{"compound": "K1 Li2 Rb1 Se2", "space_group": "P4mm", "method": "r2SCAN", "density [g/cm³]": 3.217, "mean distance to the nearest neighbour [Å]": 2.893, "lattice constant a [Å]": 4.548, "lattice constant c [Å]": 7.395, "mean distance from the Se site to its 4 nearest neighbours [Å]": 2.653}
{"compound": "Ga5 Lu1 Zn1", "space_group": "P4/mmm", "method": "r2SCAN", "density [g/cm³]": 7.640, "mean distance to the nearest neighbour [Å]": 2.687, "lattice constant a [Å]": 4.398, "lattice constant c [Å]": 6.618, "mean distance from the Lu site to its 14 nearest neighbours [Å]": 3.040}
{"compound": "Be1 Se2 Zn1", "space_group": "I-42d", "method": "r2SCAN", "density [g/cm³]": 4.880, "mean distance to the nearest neighbour [Å]": 2.296, "lattice constant a [Å]": 5.434, "lattice constant c [Å]": 10.71, "mean distance from Zn to its 4 nearest neighbours [Å]": 2.444}
{"compound": "NbMoTe4", "space_group": "P-6m2", "method": "r2SCAN+rVV10", "density [g/cm³]": 7.321, "mean distance to the nearest neighbour [Å]": 2.761, "lattice constant a [Å]": 3.615, "lattice constant c [Å]": 14.01, "mean distance from the Nb site to its 6 nearest neighbours [Å]": 2.787}
{"compound": "As2 Ga6 P1 Sb3", "space_group": "P3m1", "method": "r2SCAN", "density [g/cm³]": 5.269, "mean distance to the nearest neighbour [Å]": 2.492, "lattice constant a [Å]": 4.152, "lattice constant c [Å]": 20.36, "mean distance from the Ga site to its 4 nearest neighbours [Å]": 2.545}
{"compound": "Co1 P1 S4", "space_group": "C2/m", "method": "r2SCAN+rVV10", "density [g/cm³]": 3.514, "mean distance to the nearest neighbour [Å]": 2.219, "lattice constant a [Å]": 11.49, "lattice constant b [Å]": 3.248, "lattice constant c [Å]": 5.615, "β of the conventional cell [°]": 100.3}
{"compound": "In5 N2 P1 Sb2", "space_group": "Imm2", "method": "r2SCAN", "density [g/cm³]": 6.071, "mean distance to the nearest neighbour [Å]": 2.379, "lattice constant a [Å]": 4.048, "lattice constant b [Å]": 20.82, "lattice constant c [Å]": 5.689, "mean distance from Sb to its 4 nearest neighbours [Å]": 2.774}
{"compound": "Ba1 F1 Ga1 Si1", "space_group": "P4/nmm", "method": "r2SCAN", "density [g/cm³]": 4.856, "mean distance to the nearest neighbour [Å]": 2.602, "lattice constant a [Å]": 4.211, "lattice constant c [Å]": 9.804, "mean distance from the Ga site to its 4 nearest neighbours [Å]": 2.577}
{"compound": "TaVSe5", "space_group": "P-1", "method": "PBEsol", "density [g/cm³]": 7.049, "mean distance to the nearest neighbour [Å]": 2.434, "lattice constant a [Å]": 5.789, "lattice constant b [Å]": 7.152, "lattice constant c [Å]": 7.903, "mean distance from the Se site to its first shell of neighbours [Å]": 2.484}
{"compound": "Be2 Ge2 P3 Sb1", "space_group": "C2", "method": "HSE06", "density [g/cm³]": 4.108, "mean distance to the nearest neighbour [Å]": 2.242, "lattice constant a [Å]": 11.94, "lattice constant b [Å]": 5.344, "lattice constant c [Å]": 5.348, "β of the conventional cell [°]": 116.5}
{"compound": "C1 Ge2 Si5", "space_group": "Cmm2", "method": "r2SCAN", "density [g/cm³]": 3.434, "mean distance to the nearest neighbour [Å]": 2.155, "lattice constant a [Å]": 7.388, "lattice constant b [Å]": 7.435, "lattice constant c [Å]": 5.241, "mean distance from the Ge site to its 4 nearest neighbours [Å]": 2.302}
{"compound": "Au2 Fe1 La3 Ni1", "space_group": "Cm", "method": "PBEsol", "remark": "not the ground state", "density [g/cm³]": 9.435, "mean distance to the nearest neighbour [Å]": 2.705, "lattice constant a [Å]": 11.08, "lattice constant b [Å]": 3.963, "lattice constant c [Å]": 8.047, "β of the conventional cell [°]": 112.9}
{"compound": "Mg2 Se1 Te4 Zn3", "space_group": "R3m", "method": "r2SCAN", "density [g/cm³]": 4.760, "mean distance to the nearest neighbour [Å]": 2.633, "lattice constant a [Å]": 4.346, "lattice constant c [Å]": 53.36, "mean distance from the Mg site to its 4 nearest neighbours [Å]": 2.681}
{"compound": "P1 Ta1 Zr1", "space_group": "P-62m", "method": "PBEsol", "density [g/cm³]": 10.16, "mean distance to the nearest neighbour [Å]": 2.615, "lattice constant a [Å]": 6.990, "lattice constant c [Å]": 3.512, "mean distance from the Ta site to its 12 nearest neighbours [Å]": 2.877}
{"compound": "K5BrI4", "space_group": "I4/mmm", "method": "r2SCAN", "density [g/cm³]": 3.022, "mean distance to the nearest neighbour [Å]": 3.445, "lattice constant a [Å]": 4.960, "lattice constant c [Å]": 34.97, "mean distance from the K site to its 6 nearest neighbours [Å]": 3.505}
{"compound": "Pt3 Rh1", "space_group": "Pm-3m", "method": "r2SCAN", "remark": "doubtful", "density [g/cm³]": 19.18}
{"compound": "Al1 N6 Sc5", "space_group": "Pmmm", "method": "HSE06", "density [g/cm³]": 4.288, "mean distance to the nearest neighbour [Å]": 2.185, "lattice constant a [Å]": 3.120, "lattice constant b [Å]": 4.453, "lattice constant c [Å]": 9.358, "mean distance from the Al site to its 6 nearest neighbours [Å]": 2.158}
{"compound": "chalcopyrite CuInS2", "space_group": "I-42d", "method": "r2SCAN", "density [g/cm³]": 4.746, "mean distance to the nearest neighbour [Å]": 2.356, "lattice constant a [Å]": 5.521, "lattice constant c [Å]": 11.13, "mean distance from the S site to its 4 nearest neighbours [Å]": 2.401, "experiment": "density = 4.74 g/cm³ (roquesite, X-ray density), a = 5.52, c = 11.06 Å (chalcopyrite)"}
{"compound": "Li2BiIO6", "space_group": "Fm-3m", "method": "HSE06", "density [g/cm³]": 5.322, "lattice constant a [Å]": 8.225, "mean distance from the Li site to its 12 nearest neighbours [Å]": 2.915}
{"compound": "Ca3 Os1 Sc2", "space_group": "P4/mmm", "method": "r2SCAN", "density [g/cm³]": 3.875, "mean distance to the nearest neighbour [Å]": 3.075, "lattice constant a [Å]": 3.352, "lattice constant c [Å]": 15.27, "mean distance from the Ca site to its 12 nearest neighbours [Å]": 3.730}
{"compound": "Ag1 Ni5 Sn2", "space_group": "Amm2", "method": "r2SCAN", "density [g/cm³]": 9.827, "mean distance to the nearest neighbour [Å]": 2.577, "lattice constant a [Å]": 4.315, "lattice constant b [Å]": 5.476, "lattice constant c [Å]": 9.135, "mean distance from the Ag site to its 12 nearest neighbours [Å]": 2.689}
{"compound": "La2 Mn2 O3 S2", "space_group": "I4/mmm", "method": "r2SCAN", "remark": "not the ground state", "density [g/cm³]": 5.404, "mean distance to the nearest neighbour [Å]": 2.346, "lattice constant a [Å]": 4.115, "lattice constant c [Å]": 18.14, "mean distance from the Mn site to its 2 nearest neighbours [Å]": 2.058}
{"compound": "Ac4 As1 Br2 H4 P1", "space_group": "C2/m", "method": "r2SCAN", "density [g/cm³]": 7.131, "mean distance to the nearest neighbour [Å]": 2.727, "lattice constant a [Å]": 18.58, "lattice constant b [Å]": 4.314, "lattice constant c [Å]": 7.474, "β of the conventional cell [°]": 113.7}
{"compound": "Ir1 Ru3", "space_group": "P-6m2", "method": "r2SCAN", "density [g/cm³]": 15.05, "mean distance to the nearest neighbour [Å]": 2.639, "lattice constant a [Å]": 2.711, "lattice constant c [Å]": 8.592, "shortest distance from Ru to another atom [Å]": 2.621}
{"compound": "titanium mononitride", "space_group": "P-62m", "method": "r2SCAN", "density [g/cm³]": 4.909, "mean distance to the nearest neighbour [Å]": 2.032, "lattice constant a [Å]": 5.093, "lattice constant c [Å]": 2.795, "mean distance from the N site to its 5 nearest neighbours [Å]": 2.081, "experiment": "TiN (Fm-3m): density = 5.43 g/cm³ (theoretical (fully dense) value)"}
{"compound": "A15 Mo3Ga", "space_group": "Pm-3n", "method": "PBEsol", "density [g/cm³]": 10.01, "mean distance to the nearest neighbour [Å]": 2.529, "lattice constant a [Å]": 4.914, "mean distance from the Ga site to its 12 nearest neighbours [Å]": 2.747, "experiment": "a = 4.94 Å (A15)"}
{"compound": "lithium hydrogen sulfide", "space_group": "Ama2", "method": "r2SCAN", "density [g/cm³]": 1.409, "mean distance to the nearest neighbour [Å]": 1.724, "lattice constant a [Å]": 6.110, "lattice constant b [Å]": 5.570, "lattice constant c [Å]": 5.543, "mean distance from the S site to its first shell of neighbours [Å]": 1.344, "experiment": "a = 6.157, b = 5.618, c = 5.515 Å (diffraction, on the paper's own axes); LiHS (P42/mmc): density = 1.38 g/cm³"}
{"compound": "Cs1 H4 Pt2 Rb3", "space_group": "Amm2", "method": "HSE06", "density [g/cm³]": 5.259, "mean distance to the nearest neighbour [Å]": 2.214, "lattice constant a [Å]": 6.199, "lattice constant b [Å]": 6.207, "lattice constant c [Å]": 12.86, "mean distance from Rb to its 5 nearest neighbours [Å]": 3.091}
{"compound": "Co1 Mo1 Pt1 Ta1", "space_group": "Pmmm", "method": "r2SCAN", "density [g/cm³]": 15.21, "mean distance to the nearest neighbour [Å]": 2.712, "lattice constant a [Å]": 3.817, "lattice constant b [Å]": 3.854, "lattice constant c [Å]": 3.939, "mean distance from the Co site to its 12 nearest neighbours [Å]": 2.737}
{"compound": "Ga2 I4 Se1", "space_group": "I4/mmm", "method": "r2SCAN", "density [g/cm³]": 4.571, "mean distance to the nearest neighbour [Å]": 3.005, "lattice constant a [Å]": 7.908, "lattice constant c [Å]": 8.435, "mean distance from the Ga site to its 8 nearest neighbours [Å]": 3.502}
{"compound": "germanium oxide", "space_group": "Fddd", "method": "r2SCAN", "density [g/cm³]": 5.576, "mean distance to the nearest neighbour [Å]": 1.876, "mean distance from Ge to its 6 nearest neighbours [Å]": 1.889, "experiment": "GeO2 (phase not stated): density = 4.28 g/cm³"}
{"compound": "MgZnCd2Te4", "space_group": "Cm", "method": "HSE06", "density [g/cm³]": 5.146, "mean distance to the nearest neighbour [Å]": 2.742, "lattice constant a [Å]": 15.10, "lattice constant b [Å]": 4.541, "lattice constant c [Å]": 7.883, "β of the conventional cell [°]": 99.90}